* Mn2PCl (P-6m2), on the lattice of Mn2AsCl: PBE+rVV10L theoretical minimum vertical band gap 1.006 eV
* La3Ni5SiO14 (P3): PBE+U max. atomic spin moment ms 1.940 μ_B
* kyanite (Al₂O₅Si): PBE mean atomic volume 9.5 Å³ per atom; vs experiment: volume = 9.13 Å³/atom (diffraction)
* tantalum molybdenum selenide TaMoSe₄, 2D sheet, in-plane uniaxial ε = -1.5%, ⊥ shortest lattice translation: PBE lowest zone-center optical phonon frequency (negative if imaginary) 32.49 cm⁻¹
* Sn6O (P-31m): r2SCAN+rVV10 electronic DOS in a window of about ±0.2 eV centered on the Fermi energy 0.521 states/eV per atom
* GeSb2S4 (R3m): HSE06 theoretical minimum vertical band gap 0.386 eV
* M-NbO₄Y, [001] axis strained uniaxially by +0.75%: SevenNet-0 (machine-learned potential) ΔE vs. the undeformed cell 0.367 meV atom⁻¹, tension-positive uniaxial stress 1.211 GPa
* LaNdH6 (R-3m), -2% uniaxial strain along [11-20]: PET-OMat-S (machine-learned potential) ΔE vs. the undeformed cell 0.460 meV atom⁻¹, tension-positive uniaxial stress -0.726 GPa
* hafnium niobium boride HfNbB₄ (P6/mmm, hexagonal): PBEsol electronic DOS in a window of about ±0.2 eV centered on the Fermi energy 0.225 states/eV per atom, shear modulus (VRH average) 239.5 GPa, Young's modulus E in the Hill approximation 559.7 GPa, c11 615.0 GPa, c12 103.4 GPa, c13 155.7 GPa; vs experiment: Nb0.5Hf0.5B2 (alloy, P6/mmm): Young's modulus = 586 GPa (97.4% dense, micro-indentation at 3 N)
* CuPt-ordered AlAs₂Ga (R3m, rhombohedral), [0001] axis strained uniaxially by +3.6%: GFN1-xTB (tight binding) (remark: without LO-TO splitting) highest-frequency Γ mode without LO–TO splitting 315 cm⁻¹
* EuSn₃ intermetallic (P4/mmm, tetragonal): SevenNet-l3i5 (machine-learned potential) mean atomic volume 27.5 Å³ per atom
* cobalt gallium oxide CoGa₃O₆ (R3, rhombohedral): r2SCAN max. atomic spin moment ms 0.000 μ_B
* SrReH9 (P63/mmc): PET-OMat-S+D3(BJ) (machine-learned potential) mean atomic volume 8.8 Å³ per atom
* rutile SnO2 (P42/mnm), -1.2% biaxial strain in the (110) plane: PBE (remark: doubtful: it includes the strain energy of another functional's geometry) ΔE vs. the undeformed cell 15.16 meV atom⁻¹
* delafossite CoO₂Pd (R-3m, rhombohedral): vdW-DF average electron speed at the Fermi level 3.645 10⁵ m/s
* BiInSb4Te9, sheet, +1.6% biaxial strain in its plane: PBEsol (remark: doubtful) conduction band minimum below the vacuum level 4.63 eV
* rubidium barium nickel oxide RbBaNiO₃ (Cmce, orthorhombic): PBE+U a-axis lattice constant 5.843 Å, length of lattice vector b 11.71 Å, lattice parameter c 12.88 Å
* Ge₂Si₂TaW (P4/mmm, tetragonal): MACE-MPA-0 (machine-learned potential) (remark: without LO-TO splitting) highest-frequency Γ mode without LO–TO splitting 359 cm⁻¹
* Br₅ClRb₆ (C2/m, monoclinic): HSE06@PBE theoretical Eg 5.27 eV
* CuAu-ordered Ga2PAs (P-4m2): PBEsol (remark: without LO-TO splitting) highest-frequency Γ mode without LO–TO splitting 344 cm⁻¹
* hafnium tin sulfide HfSn₂S₆ (C2/m, monoclinic), at p = 6 GPa: rev-vdW-DF2 mean atomic volume 20.4 Å³ per atom
* Al₃B₅Sb₈ (P3m1, trigonal): PBE+D3(BJ) electronic DOS in a window of about ±0.4 eV centered on the Fermi energy 0.365 states/eV per atom
* tetragonal BiBrO (P4/nmm, tetragonal): PBE+D3(BJ) B0 39 GPa
* CdMnSSe (P3m1, trigonal), collinear AFM, moments changing sign from one (10-11) plane to the next: HSE06 theoretical Eg 2.24 eV
* SbSn₂ (P2, monoclinic), constrained to the PbSn₂ lattice: PBEsol average nearest-neighbor distance ⟨dNN⟩ 3.081 Å, Sb-site bond length averaged over the 6 nearest neighbours 3.132 Å
* Cd₅Se₂Te₃ (Cm, monoclinic): r2SCAN mean atomic volume 32.6 Å³ per atom
* Al₂AsSb (R3m, rhombohedral), (0001)-plane biaxial strain: -0.5%: PBEsol εzz (z normal to the (0001) plane) 0.275 %
* I₂P₂Sb₂Sn (R3m, rhombohedral): PBE electronic DOS in a window of about ±0.2 eV centered on the Fermi energy 0.607 states/eV per atom
* CoFe (Cmmm), at 6 GPa: PBEsol magnetization M 2.12 μB/atom; vs experiment: CoFe (ordered CsCl type, Pm-3m) at ambient pressure: saturation moment per atom = 2.5 μB (298 K, atomically ordered, approximate value)
* SnSi7 (R3), at 3 GPa: PBEsol mean atomic volume 18.5 Å³ per atom
* MoSe₇TeW₃ (Cm, monoclinic), under +2.25% shear between [001] and [010]: PBE0 (remark: doubtful: the k-points may have missed a band edge, or a crossing of bands) theoretical Eg 2.02 eV
* LiInS2 (P3m1): PBE+D3(BJ) formation energy per atom -0.96 eV/atom